{"compound": "LiBeAs", "space_group": "P4/nmm", "system": "gap: HSE06, wavelength: 589, thickness: 500", "method": "r2SCAN with independent particles and HSE06's gap, at long wavelengths", "static refractive index in the independent-particle approximation": 2.90, "long-wavelength birefringence in the independent-particle approximation": 0.131}
{"compound": "chalcopyrite CdGeP2", "space_group": "I-42d", "system": "gap: HSE06, wavelength: 589, thickness: 500", "method": "r2SCAN with independent particles and HSE06's gap, at long wavelengths", "static refractive index in the independent-particle approximation": 3.17, "long-wavelength birefringence in the independent-particle approximation": 0.008, "expt.": "refractive index = 3.15 (chalcopyrite, at 10600 nm), size of the birefringence = 0.0135 (at 2100 nm, optically positive, prism)"}
{"compound": "PtSc6Cl10", "space_group": "P-1", "system": "gap: G0W0, wavelength: 589, thickness: 30", "method": "r2SCAN+rVV10 with independent particles and G0W0's gap, at long wavelengths", "static refractive index in the independent-particle approximation": 2.60, "long-wavelength birefringence in the independent-particle approximation": 0.131}
{"compound": "K4MgMoN4", "space_group": "I222", "system": "gap: HSE06, wavelength: 589, thickness: 500", "method": "PBEsol with independent particles and HSE06's gap, at long wavelengths", "static refractive index in the independent-particle approximation": 2.12, "long-wavelength birefringence in the independent-particle approximation": 0.213}
{"compound": "WS2", "space_group": "R-3m", "system": "gap: HSE06, wavelength: 589, thickness: 500", "method": "r2SCAN+D4 with independent particles and HSE06's gap, at long wavelengths", "static refractive index in the independent-particle approximation": 3.20, "long-wavelength birefringence in the independent-particle approximation": 0.731, "expt.": "WS2 (P63/mmc): size of the birefringence = 1.31 (roughly, optically negative, for light of 1,550 nm, by spectroscopic ellipsometry, on exfoliated multilayer flakes); WS2 (layered, uniaxial, P63/mmc): refractive index = 2.44 (at 1550 nm, along c, spectroscopic ellipsometry)"}
{"compound": "Li2HgSiTe4", "space_group": "I-42m", "system": "gap: HSE06, wavelength: 2000, thickness: 500", "method": "r2SCAN+rVV10 with independent particles and HSE06's gap, at long wavelengths", "static refractive index in the independent-particle approximation": 2.75, "long-wavelength birefringence in the independent-particle approximation": 0.142}
{"compound": "Cd2B5O9I·H2O", "space_group": "P1", "system": "gap: HSE06, wavelength: 532, thickness: 500", "method": "PBEsol with independent particles and HSE06's gap, at long wavelengths", "static refractive index in the independent-particle approximation": 1.87, "long-wavelength birefringence in the independent-particle approximation": 0.051}
{"compound": "Ag3VO4", "space_group": "R3c", "system": "gap: HSE06, wavelength: 589, thickness: 500", "method": "r2SCAN with independent particles and HSE06's gap, at long wavelengths", "static refractive index in the independent-particle approximation": 2.31, "long-wavelength birefringence in the independent-particle approximation": 0.027}